Calculated properties

tetragonal OsLi$_{2}$O$_{4}$ (I4$_{1}$md); r²SCAN; volume: 9.3 Å³ per atom
orthorhombic Rh$_{2}$Ru$_{4}$SrAs$_{4}$ (Amm2); GGA-PBE; volume: 15.9 Å³ per atom
tetragonal magnesium selenide (P4$_{2}$/mnm); r2SCANh; volume: 27.3 Å³ per atom
monoclinic bismuth dioxide (C2/c); LDA; volume: 13.8 Å³ per atom; vs measured: volume 13.98 Å³/atom (diffraction)
RbZnIn2P3 (P42/mmc); r²SCAN; volume: 26.1 Å³ per atom
Na2MnP (Cmcm); r²SCAN; volume: 24.2 Å³ per atom
cubic AlNi$_{2}$Ta$_{3}$C (Fd$\bar{3}$m); r²SCAN; volume: 13.4 Å³ per atom
monoclinic sodium europium molybdate (C2/m); r²SCAN; volume: 16.7 Å³ per atom
tetragonal Ni$_{9}$Hf$_{5}$Sc$_{5}$ (I$\bar{4}$); r²SCAN; volume: 16.3 Å³ per atom
cubic Li$_{2}$NaSb (Fm$\bar{3}$m); r²SCAN; volume: 19.7 Å³ per atom
rhombohedral MoCr$_{3}$Li$_{4}$O$_{8}$ (R$\bar{3}$m); HSE06; volume: 9.0 Å³ per atom
pyrite FeS2 (Pa-3); GGA-PBE; volume: 13.2 Å³ per atom; vs measured: volume 13.25 Å³/atom (295 K, diffraction)
monoclinic NiCaC$_{2}$ (Cc); GGA-PBE; volume: 12.7 Å³ per atom
Tc2FeBe3 (P63/mmc); r²SCAN; volume: 10.3 Å³ per atom
rhombohedral Bi$_{2}$KO$_{3}$I (R3m); r2SCAN+rVV10; volume: 27.0 Å³ per atom
L21 AlMnCu$_{2}$; GGA-PBE; volume: 13.0 Å³ per atom; vs measured: volume 13.17 Å³/atom (diffraction)
hexagonal Ba$_{7}$NaN$_{2}$ (P$\bar{6}$m2); r2SCAN+rVV10; volume: 45.4 Å³ per atom
BaMgZr2Se6 (P-31m); r2SCAN+rVV10; volume: 29.8 Å³ per atom
TiMo2N3 (P63/mmc); GGA-PBE; volume: 10.0 Å³ per atom
CsAgCl2 (I4/mcm); r2SCAN+rVV10; volume: 32.0 Å³ per atom; vs measured: CsAgCl2 (Cmcm): volume 29.84 Å³/atom (diffraction)
trigonal InFeCdS$_{4}$ (P3m1); r²SCAN; volume: 23.4 Å³ per atom
Ge3Te2Se (P3m1); GGA-PBE; volume: 26.6 Å³ per atom
Ag3Cr2F12 (P-3); r2SCAN+U; volume: 20.6 Å³ per atom
tetragonal Rh$_{2}$GdP$_{2}$ (P4/nmm); r²SCAN; volume: 16.1 Å³ per atom
monoclinic lutetium oxysulfate (C2/c); r2SCAN+rVV10; volume: 11.1 Å³ per atom
tetragonal KCO (I4/mmm); r²SCAN; volume: 16.2 Å³ per atom
monoclinic ordered Mg$_{0.8}$Cd$_{0.2}$S (C2/m); HSEsol; volume: 17.8 Å³ per atom
orthorhombic tellurium tetrafluoride (P2$_{1}$2$_{1}$2$_{1}$); r2SCAN+rVV10; volume: 14.2 Å³ per atom; vs measured: volume 16.07 Å³/atom (diffraction)
LiPt2Se3 (P-3m1); vdW-DF-cx; volume: 20.2 Å³ per atom
orthorhombic Cu$_{4}$Zr$_{3}$Si$_{4}$ (Immm); r²SCAN; volume: 14.9 Å³ per atom
tetragonal ZnCa$_{3}$N$_{4}$ (P4/nmm); r²SCAN; volume: 14.8 Å³ per atom
Ba2ZrO3F2 (P4/nmm); r²SCAN; volume: 16.2 Å³ per atom